DFT results

We ran r²SCAN on TiHf2NbS8 (Cmm2) and found that its calculated band gap is 0.0 eV.
When TaSe2 (P63/mmc) is measured, the band gap is 0 eV (a metal, no gap). When TaSe2 (Pa-3) is calculated with LDA, the calculated band gap is 0.0 eV.
When W4S5Te3 (Pm) (external pressure of 1 GPa) is calculated with HSE06@PBE, the calculated band gap is 0.8 eV.
We ran HSE03 on Al3PAs2 (P3m1) (on the lattice of Ga3PAs2) and found that its calculated band gap is 1.9 eV.
We ran GGA-PBEsol on Li2SrTa2Se7 (I4/mmm) and found that its calculated band gap is 0.0 eV.
We ran RPBE on NaAgLu2O4 (I-4m2) and found that its calculated band gap is 0.5 eV.
We ran GGA-PBE on In2Ga3P4As (Imm2) (biaxially strained by +1.6% in the (010) plane) and found that its calculated band gap is 0.4 eV.
When SiSn (Imm2) (biaxially strained by +1.2% in the (001) plane) is calculated with GGA-PBEsol, the calculated band gap is 0.0 eV.
We ran PBE0@PBE on a sheet of In3Al2GaSe4Te2 (+3% uniaxial strain along a shortest lattice vector, other dimensions held) and found that its calculated band gap is 2.8 eV.
In the lab, unstrained NbP (non-centrosymmetric tetragonal, I41md) shows a band gap of 0 eV (metallic, no gap). When NbP (I41md) (-1% [110] uniaxial strain) is calculated with HSE (remark: doubtful: the step to a band edge, which was taken from another method's bands, may not hold here), the calculated band gap is 0.0 eV.
When unstrained SiC (6H, P63mc) is measured, the band gap is 3.02 eV. When SiC (P3m1) (+3% uniaxial strain along [0001]) is calculated with GGA-PBE, the calculated band gap is 1.8 eV.
When HfSiO4 (amorphous) is measured, the band gap is 6.0 eV. We ran PBEsol0 on HfSiO4 (Cmmm) and found that its calculated band gap is 4.1 eV.
We ran PBE0 on InVO4 (I41/amd) and found that its calculated band gap is 4.9 eV.
When cubic perovskite KNbO3 is calculated with GW (G0W0 from LDA), the calculated band gap is 2.6 eV.
We ran SCAN on MoZr4N5 (C2/m) (on the lattice of HfZr4N5) and found that its calculated band gap is 0.0 eV.
When WMo3S7Se (P3m1) (biaxially strained by -1% in the (0001) plane) is calculated with HSE06@PBE, the calculated band gap is 1.1 eV.
We ran GW (G0W0 from PBEsol) on Ca2NH (P-3m1) (on the lattice of Ca2NF) and found that its calculated band gap is 2.6 eV.
We ran LDA on InAlO3 (R3c) (+1% biaxial (10-10) strain at constant perpendicular cell length) and found that its calculated band gap is 2.1 eV.
We ran r²SCAN on MgPbAs2 (P3m1) (at the lattice parameters of MgSnAs2) and found that its calculated band gap is 0.0 eV.
When Zr2SnMoTe8 (P2/m) is calculated with GGA-PBEsol (remark: not the ground state), the calculated band gap is 0.0 eV.
When InGa3Al2P6 (Cm) is calculated with PBE0@PBE, the calculated band gap is 2.7 eV.
Experiment gives CoSbS (Pbca) a band gap of 0.69 eV (polycrystal, Arrhenius slope of the intrinsic resistivity above 700 K). When CoSbS (P213) is calculated with PBE0 (remark: doubtful: the step to a band edge, which was taken from another method's bands, may not hold here), the calculated band gap is 2.1 eV.
We ran GGA-PBE on Mg3La3TlGa2 (P-6) and found that its calculated band gap is 0.0 eV.
We ran PBE+SOC on Cs2HgSe (Fm-3m) and found that its calculated band gap is 1.7 eV.